Compound & Space group & Case & Method & Remark & Result & measured \\
\hline
CaScCu2Pb2 & P-3m1 & +1.5% biaxial strain in the (0001) plane, other dimensions held & PBEsol & doubtful & energy difference ΔE with respect to the unstrained lattice 4.795 meV per atom & - \\
Cu2ZnGeS2Se2 & Fmm2 & - & PBEsol & doubtful: the gap is so narrow that the bands may be crossed or inverted & calculated Eg (direct) 0.041 eV & Cu2ZnGeS2Se2 (alloy, I-4): band gap 1.69 eV (film, external quantum efficiency edge) \\